Calculated properties

At the r²SCANh level, ZnCN2 (I-42d) (at 4 GPa) shows a computed direct band gap of 5.123 eV.

At the r²SCANh level, HgCd4STe4 (R3m) (-0.8% biaxial strain in the (0001) plane) shows a computed direct band gap of 0.747 eV.

According to HSE06+D3, HP1-SiS2 (P21/c) (+2.4% uniaxial strain along [010], other dimensions held) has a computed direct band gap of 4.643 eV.

According to rSCAN, cubic LiKSO4 (F-43m, #216) has a computed direct band gap of 5.484 eV.

At the revM11 level, trigonal AsSeCl (P3m1, #156) shows a computed direct band gap of 5.972 eV.

At the GW (G0W0@r²SCAN) level, InAl3AsSb3 (R3m) (on the lattice of GaAl3AsSb3) shows a computed direct band gap of 0.677 eV.

According to DD-r²SCANH, RbH2I (Pmmn) has a computed direct band gap of 7.377 eV.

According to BEEF-vdW, Sc5In3N8 (Immm) has a computed direct band gap of 0.944 eV.

According to r2SCAN, orthorhombic SnO2 (Pnma, #62) (on the lattice of PbO2) has a computed direct band gap of 1.210 eV. In experiments on SnO2 (P42/mnm), the band gap is 3.5 eV (n-type electrode).

At the r2SCAN level, hexagonal BaO (P63/mmc, #194) (at 2 GPa) shows a computed direct band gap of 2.534 eV. In the lab, BaO (NaCl type, Fm-3m) at ambient pressure shows a smallest direct gap of 3.98 eV (single crystal, 2 K, direct gap at X point).

At the CAM-B3LYP level, Al2PSb (Pmc21) shows a computed direct band gap of 4.150 eV.

According to LDA, cubic Sc4CaSrO8 (F-43m, #216) has a computed direct band gap of 3.879 eV.

According to GW (G0W0@PBEsol), ZnP2 (I4122) (on the lattice of CdP2) has a computed direct band gap of 1.719 eV. In experiments on unstrained ZnP2 (P43212), the smallest direct gap is 2.46 eV (at an unstated temperature).

According to HSE06, wolframite TaInO4 (-1% uniaxial strain along [010]) has a computed direct band gap of 5.483 eV.

At the r²SCAN-L level, tetragonal CdNaCsSe2 (I-4m2, #119) (on the lattice of CsNaCdS2) shows a computed direct band gap of 1.782 eV.

At the r2SCAN level, Ba4Zr3PbO12 (Im-3m) (-1.6% uniaxial strain along [111]) shows a computed direct band gap of 2.936 eV.

According to MN12-SX, 4H-SiC has a computed direct band gap of 4.471 eV. Measurements on SiC (3C, F-43m) find a smallest direct gap of 6.0 eV (298 K).

According to WC, ilmenite SnZnO3 (+2.4% uniaxial strain along [0001]) has a computed direct band gap of 1.294 eV. When unstrained SnZnO3 (R-3) is measured, the optical gap is 3.7 eV (at an unstated temperature, by optical absorption).

At the DD-r²SCANH level, orthorhombic CdSr2O3 (Immm, #71) shows a computed direct band gap of 4.314 eV.

At the HSE06 level, trigonal InNaTe2 (P-3m1, #164) shows a computed direct band gap of 1.468 eV.

At the HSE06 level, tetragonal Zn2CdS3 (I-4m2, #119) (+3% biaxial strain in the (001) plane, other dimensions held) shows a computed direct band gap of 2.591 eV.

According to LC-ωPBE, ScNbO4 (C2/m) has a computed direct band gap of 11.00 eV. Measurements on ScNbO4 (P2/c) find an optical gap of 4.8 eV (from a fit with excitons, not a Tauc plot, at room temperature, by diffuse reflectance, on a powder).

According to RS-DDH+SOC, tetragonal GaInAg2Se4 (I-4, #82) has a computed direct band gap of 0.984 eV. Measurements on AgGa0.5In0.5Se2 (alloy, I-42d) find a band gap of 1.4 eV (optical transmission edge).

According to HSE06, tetragonal Al2GaP2As (I-4m2, #119) has a computed direct band gap of 2.520 eV.

According to HSE06, InSnTe (R-3m) has a computed direct band gap of 0.332 eV and a hole eff. mass (directional harmonic avg.) of 0.077 mₑ.

At the GW (G0W0@r²SCAN) level, bixbyite In2O3 (+2.4% biaxial strain in the (001) plane) shows a computed direct band gap of 1.734 eV. Measurements on unstrained In2O3 (bixbyite, Ia-3) find an optical gap of 3.71 eV.

According to r2SCAN, monoclinic NaO2Cl (C2/c, #15) has a computed direct band gap of 2.947 eV.

At the HSE06 level, monoclinic Zn4S2SeTe (Cm, #8) (on the lattice of Sn4S2SeTe) shows a computed direct band gap of 1.850 eV.

According to HSE06, SrCaZn2Cl8 (I-4) (+1.8% shear strain between [001] and [110]) has a computed direct band gap of 5.941 eV.

At the HSE06 level, CsLiCdS2 (I-4m2) shows a computed direct band gap of 3.204 eV.

At the BEEF-vdW level, triclinic InSr2NaI2Br4 (P1, #1) (at 0.5 GPa) shows a computed direct band gap of 3.472 eV.

At the DD-r²SCANH level, trigonal SrSWO6 (P3, #143) shows a computed direct band gap of 6.043 eV.